Simulation summary

With MGGAC, we obtain for NaCuAsO4 (space group I-4) a maximum spin magnetic moment on a single atom of 0.748 μB.

With hybrid DFT (HSE06), we obtain for rhombohedral CdScSbTe (space group R3m) a calculated lowest direct bandgap of 2.229 eV.

With mBEEF, we obtain for orthorhombic KHO (space group Cmc2_1) a cell volume per atom of 14.2 Å³/atom. In experiments on KHO (P21/c), the volume is 14.04 Å³/atom (diffraction).

With PET-OMAD-S (machine-learned potential), we obtain for trigonal CaBeSbH (space group P3m1) a B0 of 54 GPa.

Calculations on orthorhombic Au2CdSiSe2Te2 (space group Fmm2) with hybrid DFT (HSE06) yield an electron effective mass m* of 0.05 m_0.

Calculations on trigonal CsScS2O8 (space group P-3m1) with DFT (r2SCAN) (remark: without LO-TO splitting) yield a top zone-centre optical mode of 1289 cm-1.

With HISS+SOC, we obtain for orthorhombic Sr2Mg2HfScPd4 (space group C222) an electronic DOS in a window of about ±0.2 eV centered on the Fermi energy of 0.467 states/eV per atom.

Calculations on hexagonal AgZn5 (space group P-62m) with BEEF-vdW yield an electronic DOS in a window of about ±0.2 eV centered on the Fermi energy of 0.213 states/eV per atom.

With DFT-PBEsol, we obtain for cubic Mn2CoAl (space group F-43m) (+3% biaxial strain in the (110) plane) (remark: doubtful) a maximum spin magnetic moment on a single atom of 2.555 μB, a strain energy per atom of 23.65 meV atom⁻¹ and an average in-plane normal stress (+ tensile, − compressive) of 10.47 GPa.

With HSE06+D3(BJ), we obtain for monoclinic ordered Mo0.5W0.5Se1.75S0.25 (space group Cm) (-1% uniaxial strain along [001]) a calculated bandgap energy of 1.36 eV.

With DFT (LDA), we obtain for orthorhombic Ag2CuSn (space group Pmmm) (remark: doubtful: it includes the strain energy of another functional's geometry) an enthalpy of formation of 0.05 eV per atom.

Calculations on A15 Nb3Ge (space group Pm-3n) (-1.5% uniaxial strain along [001]) with OFR2 yield a cell volume per atom of 16.7 Å³/atom. Experiment gives unstrained Nb3Ge (Pm-3n) a volume of 17.25 Å³/atom (diffraction).